Computed values

Q: What does DFT-r2SCAN give for CoLiNaS2 in Cm?
A: The harmonic mean of the directional hole effective masses is 1.317 m_e, the VRH shear modulus G is 28.10 GPa, the Young's modulus (Voigt–Reuss–Hill average) is 69.84 GPa, the maximum local spin moment is 2.378 μB, the Voigt-Reuss-Hill Poisson ratio ν_VRH is 0.243 and the speed of sound (longitudinal, polycrystalline) is 5.358 km s⁻¹.

Q: What does TPSS give for ZnCoBa2O2S2 in P3m1 (at the lattice parameters of Sr2CoZnO2S2)?
A: The maximum local spin moment is 2.158 μB.

Q: What does AM05 give for Zn2Cd4S3Te3 in P3m1 (remark: doubtful: the gap is so narrow that the bands may be inverted)?
A: The harmonic mean of the directional hole effective masses is 0.261 m_e.

Q: What does DFT-HSE06 give for Sc2MgGeN4 in I-42m (-1.5% strain along the [100] axis, no transverse cell relaxation)?
A: The average nearest-neighbor distance is 1.957 angstrom, the min. Ge–1NN distance is 1.875 angstrom and the maximum first-shell Ge–neighbour separation r_max is 1.875 angstrom.

Q: What does DD-r²SCANH give for ZrSrTeO6 in P312 (under 6 GPa pressure)?
A: The onset energy of strong light absorption (abs. coeff. 10/μm) is 7.210 eV, the power reflection coefficient at 589 nm is 7.728 %, the optical constant n at 589 nm is 1.770, the imaginary refractive index (589 nm) is 0.000, the optical constant n at 193 nm is 2.045 and the imaginary refractive index (193 nm) is 0.006.

Q: What does r²SCAN+D3(BJ) give for 4H-tin(IV) sulfide in P63mc (under 8 GPa pressure)?
A: The a-axis length is 3.569 angstrom, the c is 10.76 angstrom, the crystallographic density D_x is 5.115 g cm⁻³, the average nearest-neighbor distance is 2.524 angstrom, the min. Sn–1NN distance is 2.523 angstrom and the maximum first-shell Sn–neighbour separation r_max is 2.528 angstrom.
Experimentally, SnS2 (berndtite, P-3m1) at ambient pressure has a density of 4.5 g/cm³ (synthetic). Experimentally, SnS2 (berndtite-4H, P63mc) at ambient pressure has a = 3.65, c = 11.8 Å.

Task: estimate the DFT (LDA) result for inverse perovskite InTi3N (uniaxial strain ε = -1.6% along [001]).
Answer: mean atomic volume 14.0 A^3/atom

Q: What does DFT-PBEsol give for Ru3Nb in I4/mmm (uniaxial strain ε = -3.6% along [001])?
A: The mean atomic volume is 14.2 A^3/atom.

Task: estimate the DFT-HSE06 result for AgCa2LiCl6 in R3 ((0001) plane strained biaxially by +1%).
Answer: calculated band-gap energy 5.25 eV

Task: estimate the DFT-HSE06 result for low cristobalite (silicon dioxide).
Answer: calculated minimum vertical band gap 7.418 eV and harmonic mean of the directional hole effective masses 1.663 m_e
Experimentally, SiO2 (P42/mnm) has an optical gap of 8.75 eV (single crystal, 290 K, optical absorption threshold).

Q: What does DFT-HSE06 give for ordered Fe2CoSi0.25Ge0.75 in P-43m?
A: The mean density of states in a window of roughly ±0.4 eV centred on E_F is 0.475 states/eV per atom, the spin polarization near E_F is -53.76 % and the maximum local spin moment is 3.240 μB.

Task: estimate the DFT-HSE06 result for PdIr3Ce2Si4 in P-4m2 (under 2.5 GPa pressure).
Answer: net magnetization 0.18 μ_B/atom